Computed values

titanium tin platinum selenide (TiSnPtSe6) (Cm) by PET-OMat-S+D3(BJ) (machine-learned potential) -> polycrystalline shear modulus in the Voigt-Reuss-Hill approximation 23.97 GPa, E_Hill 61.15 GPa
AuCu2AsSe3S (Cm) by PET-OMat-S (machine-learned potential) -> polycrystalline shear modulus in the Voigt-Reuss-Hill approximation 10.31 GPa, E_Hill 29.25 GPa, largest normal-mode wavenumber at the simulation cell's Brillouin-zone center 280.2 cm⁻¹, ΔE_mix vs. P-42m AuCu2AsS4 and P-42m AuCu2AsSe4 2.770 meV/atom
molybdenum oxide (MoO3) (P6/mmm) by DFT (PBE) -> polycrystalline shear modulus in the Voigt-Reuss-Hill approximation 101.8 GPa, E_Hill 252.3 GPa, single-crystal elastic constant C11 338.6 GPa, single-crystal elastic constant C12 78.58 GPa, single-crystal elastic constant C13 32.89 GPa, single-crystal elastic constant C33 494.5 GPa
Ti2NbAl8 (Cm) by PET-OMat-S (machine-learned potential) -> polycrystalline shear modulus in the Voigt-Reuss-Hill approximation 75.68 GPa, E_Hill 184.9 GPa, largest normal-mode wavenumber at the simulation cell's Brillouin-zone center 341.1 cm⁻¹, ΔE_mix vs. C2/m Nb3Al8 and C2/m Ti3Al8 -2.397 meV/atom
diamond-cubic Ge (Fd-3m) by DFT (PBEsol) -> polycrystalline shear modulus in the Voigt-Reuss-Hill approximation 44.31 GPa, E_Hill 108.9 GPa, single-crystal elastic constant C11 111.4 GPa, single-crystal elastic constant C12 44.67 GPa, single-crystal elastic constant C44 53.59 GPa, Poisson's ratio from the Hill-averaged bulk and shear moduli 0.229 [observed: shear modulus = 54.6 GPa, Young's modulus = 133 GPa (polycrystal, 298 K), C11 = 124 GPa (diamond, 298 K, ultrasound), C12 = 48.2 GPa (single crystal), C44 = 67.1 GPa (at room temperature, by ultrasonic waves, on a single crystal), Poisson's ratio = 0.278 (close to -s12/s11, cube-axis value)]
Mg2ZnHgSeTe3 (Pm) by DFT (PBEsol) -> polycrystalline shear modulus in the Voigt-Reuss-Hill approximation 14.43 GPa, E_Hill 38.81 GPa, largest normal-mode wavenumber at the simulation cell's Brillouin-zone center 290.8 cm⁻¹, ΔE_mix vs. Pm Mg2Hg2SeTe3 and Pm Mg2Zn2SeTe3 5.904 meV/atom
ordered Ta0.75Nb0.25N (C2) by PET-OMAD-S (machine-learned potential) -> polycrystalline shear modulus in the Voigt-Reuss-Hill approximation 195.5 GPa, E_Hill 484.4 GPa, largest normal-mode wavenumber at the simulation cell's Brillouin-zone center 554.4 cm⁻¹, ΔE_mix vs. I41md NbN and I41md TaN -4.628 meV/atom, Poisson's ratio from the Hill-averaged bulk and shear moduli 0.239, vL (polycrystal) 6.506 km/s
Cd5ZnSSe5 (Cm) by RPBE -> polycrystalline shear modulus in the Voigt-Reuss-Hill approximation 15.66 GPa, E_Hill 41.91 GPa, Poisson's ratio from the Hill-averaged bulk and shear moduli 0.338
Hf2GeN2O3 (Cmc2_1) by MACE-MPA-0+D3(BJ) (machine-learned potential) -> polycrystalline shear modulus in the Voigt-Reuss-Hill approximation 67.09 GPa, E_Hill 173.0 GPa, largest normal-mode wavenumber at the simulation cell's Brillouin-zone center 686.5 cm⁻¹, Poisson's ratio from the Hill-averaged bulk and shear moduli 0.289, vL (polycrystal) 5.333 km/s, shear sound speed (polycrystalline) 2.903 km/s
Hf2CO (R-3m) by SevenNet-0 (machine-learned potential) -> polycrystalline shear modulus in the Voigt-Reuss-Hill approximation 80.72 GPa, E_Hill 214.9 GPa, single-crystal elastic constant C11 347.0 GPa, single-crystal elastic constant C12 165.9 GPa, single-crystal elastic constant C13 154.4 GPa, single-crystal elastic constant C33 280.5 GPa
ordered Sn0.4Ge0.2Si0.4 (Imm2) by MACE-MPA-0 (machine-learned potential) -> polycrystalline shear modulus in the Voigt-Reuss-Hill approximation 20.08 GPa, E_Hill 54.30 GPa, Poisson's ratio from the Hill-averaged bulk and shear moduli 0.352, empirical-model Hv 3.032 GPa
thortveitite-type Cd2V2O7 by r2SCAN meta-GGA -> polycrystalline shear modulus in the Voigt-Reuss-Hill approximation 30.25 GPa, E_Hill 82.06 GPa, Poisson's ratio from the Hill-averaged bulk and shear moduli 0.356, vL (polycrystal) 5.395 km/s, shear sound speed (polycrystalline) 2.548 km/s, Debye temperature from elastic wave velocities 352.4 K